First-principles data

When CdTe (F-43m) is measured, the volume is 34.01 Å³/atom (diffraction). zinc-blende CdTe (F-43m) was studied in Stillinger-Weber (force field), where its average volume per atom equals 34.4 Å^3/atom.